{"compound": "AlB3P3As", "space_group": "Pm", "method": "DFT-r2SCAN", "bulk elastic modulus [GPa]": 130}
{"compound": "Al6PAs5", "space_group": "P-4m2", "system": "1 GPa", "method": "M06-2X", "calculated E_gap [eV]": 4.01}
{"compound": "Ta4W2Ti3", "space_group": "P-3m1", "system": "in the Ta4W2Mo3 lattice", "method": "r2SCAN+SOC", "calculated E_gap [eV]": 0.00}
{"compound": "Al3P2As", "space_group": "Pmm2", "method": "r2SCAN50", "calculated Eg^dir [eV]": 4.271}
{"compound": "KNa4CuO2Se", "space_group": "P4/mmm", "method": "MACE-MPA-0+D3(BJ) (machine-learned potential)", "second-order elastic constant C44 [GPa]": 5.98, "Poisson's ratio (Hill)": 0.294, "polycrystalline longitudinal elastic wave velocity vl [km/s]": 4.226, "shear sound speed (polycrystalline) [km/s]": 2.283, "θD from elastic constants [K]": 276.0}
{"compound": "CdZn3O4", "space_group": "Amm2", "system": "in the MgZn3O4 lattice", "method": "DFT-r2SCAN", "calculated E_gap [eV]": 0.77, "lab value": "CdZn3O4 (alloy, P63mc): band gap = 2.46 eV (film, near-band-edge luminescence)"}
{"compound": "TaVCrRu", "space_group": "P4mm", "method": "MACE-MPA-0 (machine-learned potential)", "formation energy [eV/atom]": -0.26}
{"compound": "LaSrMg4", "space_group": "F-43m", "method": "DFT-PBEsol", "lowest optical phonon frequency at Γ (imaginary shown as negative) [cm-1]": 91.08, "λep": 0.316, "average distance an electron travels between collisions at room temperature [nm]": 5.920}
{"compound": "gallium antimonate (GaSbO4)", "space_group": "F-43m", "method": "MS-B86bl", "me* [m_e]": 0.28}
{"compound": "CuInSiSe4", "space_group": "I-4", "method": "DFT (LDA)", "calculated Eg^dir [eV]": 0.928}
{"compound": "VFeCoGa", "space_group": "F-43m", "system": "+1.6% biaxial strain in the (001) plane", "method": "N12", "electronic density of states near the Fermi level (within about 0.2 eV) [states/eV per atom]": 0.810, "mean Fermi speed [10⁵ m/s]": 1.394, "DOS spin polarization near EF [%]": 79.31, "max. atomic spin moment ms [μ_B]": 0.526, "strain energy per atom [meV per atom]": 3.273, "mean in-plane stress σ∥ (positive = tensile) [GPa]": 3.316}
{"compound": "Hf2NbN", "space_group": "Cmmm", "method": "DFT-PBEsol", "remark": "without LO-TO splitting", "maximum zone-center phonon frequency (no LO-TO splitting) [cm-1]": 662}
{"compound": "CsAgSnCl6", "space_group": "P312", "system": "+4.5% shear strain between [11-20] and [1-100]", "method": "SOGGA11", "mean electronic dielectric constant ε∞": 2.552, "long-wavelength index of refraction (isotropic average)": 1.598}
{"compound": "Au3Si", "space_group": "P63/mmc", "method": "MACE-MPA-0 (machine-learned potential)", "formation energy [eV/atom]": 0.16}
{"compound": "LaInS2", "space_group": "R-3m", "method": "DFT-HSE06", "calculated E_gap [eV]": 2.18}
{"compound": "NbMoGe2Si2", "space_group": "Amm2", "method": "SevenNet-l3i5 (machine-learned potential)", "lowest optical phonon frequency at Γ (imaginary shown as negative) [cm-1]": 84.75}
{"compound": "VClBr3", "space_group": "Pmn21", "system": "1 GPa", "method": "HSE06+D3(BJ)", "magnetic moment [Bohr magnetons per atom]": 0.20}
{"compound": "LaAuF6", "space_group": "Fm-3m", "method": "DFT-r2SCAN", "volume per atom [Å3/atom]": 21.6}
{"compound": "HfNi2B2", "space_group": "I4/mmm", "method": "DFT-PBEsol", "volume per atom [Å3/atom]": 10.0}
{"compound": "Rb2PdF5", "space_group": "P4/mmm", "method": "DFT-r2SCAN", "electronic density of states near the Fermi level (within about 0.2 eV) [states/eV per atom]": 0.068}
{"compound": "NaBiSSe", "space_group": "R3m", "method": "PET-MAD-S 1.6 (machine-learned potential)", "remark": "without LO-TO splitting", "maximum zone-center phonon frequency (no LO-TO splitting) [cm-1]": 225}
{"compound": "L12 CrPd3", "system": "[110], [001] shear strain component = +2.25%", "method": "r2SCAN+rVV10", "remark": "not the ground state", "magnetic moment [Bohr magnetons per atom]": 0.79}
{"compound": "BaGeAs2O8", "space_group": "C2/m", "system": "-2% biaxial strain in the (001) plane", "method": "DFT-PBEsol", "strain energy per atom [meV per atom]": 6.381, "mean in-plane stress σ∥ (positive = tensile) [GPa]": -3.756}
{"compound": "InGaSb2", "space_group": "P-4m2", "system": "[110], [001] shear strain component = +5.4%", "method": "SOGGA", "strain energy per atom [meV per atom]": 8.369, "τ [GPa]": 1.636}
{"compound": "In4NAs2P", "space_group": "P3m1", "method": "BEEF-vdW", "volume per atom [Å3/atom]": 25.7}
{"compound": "Ta4CoSi", "space_group": "I422", "system": "uniaxial ε_[110] = +1.6%, ε⊥ = 0", "method": "DFT-PBEsol", "remark": "without LO-TO splitting", "maximum zone-center phonon frequency (no LO-TO splitting) [cm-1]": 423}
{"compound": "FeCo4", "space_group": "R-3m", "method": "DFT-PBEsol", "formation energy [eV/atom]": 0.04}
{"compound": "In2CdF4", "space_group": "I4/mmm", "method": "vdW-DF-cx", "volume per atom [Å3/atom]": 17.0}
{"compound": "Ba2Au4ZnGaIn2", "space_group": "C222", "system": "+2% (001) biaxial strain, out-of-plane dimension fixed", "method": "DFT-PBEsol", "electronic density of states near the Fermi level (within about 0.2 eV) [states/eV per atom]": 0.559, "strain energy per atom [meV per atom]": 8.068, "mean in-plane stress σ∥ (positive = tensile) [GPa]": 2.518}
{"compound": "InAl2As3", "space_group": "Imm2", "system": "at 4 GPa", "method": "GFN1-xTB (tight binding)", "volume per atom [Å3/atom]": 21.4}
{"compound": "TiFeNiAl", "space_group": "F-43m", "system": "(001) in-plane biaxial strain of +3%", "method": "DFT-PBEsol", "remark": "without LO-TO splitting", "maximum zone-center phonon frequency (no LO-TO splitting) [cm-1]": 367}
{"compound": "LaHAt2", "space_group": "P63/mmc", "method": "rVV10", "formation energy [eV/atom]": -1.30}